DFT results

r2SCAN meta-GGA gives Cr3VS6 (space group R3) a volume per atom of 17.2 A^3/atom.
HSEsol gives Li5TlSe3 (space group Cm) a volume per atom of 20.4 A^3/atom.
r2SCAN meta-GGA predicts that La2Co7O2S8 (space group P-4m2) has a volume per atom of 18.4 A^3/atom.
r2SCAN meta-GGA predicts that Cs2HgTe (space group Fm-3m) has a volume per atom of 45.5 A^3/atom.
r2SCAN meta-GGA gives Y2PtAs (space group Cmcm) a volume per atom of 23.6 A^3/atom.
r2SCAN+rVV10 gives CdPbPo2 (space group P212121) a volume per atom of 35.2 A^3/atom.
r2SCAN meta-GGA predicts that CsAu2TaS4 (space group P2) has a volume per atom of 31.1 A^3/atom.
r2SCAN meta-GGA gives UTcC2 (space group Pnma) a volume per atom of 12.3 A^3/atom.
r2SCAN meta-GGA gives Ta2ReB2 (space group P4/mbm) a volume per atom of 11.9 A^3/atom.
r2SCAN meta-GGA predicts that RbBi2F7 (space group P-3m1) has a volume per atom of 15.5 A^3/atom.
r2SCANh gives Li7N2Cl (space group P-3m1) a volume per atom of 10.7 A^3/atom.
r2SCAN meta-GGA predicts that KCo2Te2 (space group Cmmm) has a volume per atom of 25.3 A^3/atom.
r2SCAN meta-GGA predicts that MnRhAl2 (space group I4/mmm) has a volume per atom of 13.6 A^3/atom.
r2SCAN+rVV10 predicts that Tl2ZnSiSe4 (space group I-42m) has a volume per atom of 25.5 A^3/atom.
As measured, CdIn2Te4 (I-4) has a volume of 34.10 Å³/atom (diffraction). r2SCAN+rVV10 gives defect chalcopyrite CdIn2Te4 (space group I-4) a volume per atom of 35.3 A^3/atom.
Measurements on KLiSi2O5 (P21) find a volume of 12.99 Å³/atom (150 K, diffraction). r2SCAN meta-GGA gives KLiSi2O5 (space group P21) a volume per atom of 13.2 A^3/atom.
In experiments on CaB2O4 (Pccn), the volume is 10.35 Å³/atom (diffraction). r2SCAN meta-GGA gives calcium metaborate (space group Ama2) a volume per atom of 9.0 A^3/atom.
DFT (PBE) gives RbAu2 (space group Fd-3m) a volume per atom of 24.8 A^3/atom.
In the lab, YTl (Pm-3m) shows a volume of 26.39 Å³/atom (diffraction). r2SCAN meta-GGA predicts that YTl (space group P4/mmm) has a volume per atom of 26.9 A^3/atom.
DFT (PBE) predicts that CsCuS2 (space group Cmcm) has a volume per atom of 35.2 A^3/atom.
r2SCAN meta-GGA gives NiRhHg4 (space group P4/mmm) a volume per atom of 20.4 A^3/atom.
r2SCAN+U predicts that Na2CuFeO4 (space group P21/m) has a volume per atom of 10.3 A^3/atom.
r2SCAN+rVV10 predicts that HoTiO3Cl (space group C2/m) has a volume per atom of 14.5 A^3/atom.
When MnSe (Fm-3m) is measured, the volume is 20.66 Å³/atom (diffraction). r2SCAN meta-GGA predicts that rock salt manganese selenide has a volume per atom of 19.9 A^3/atom.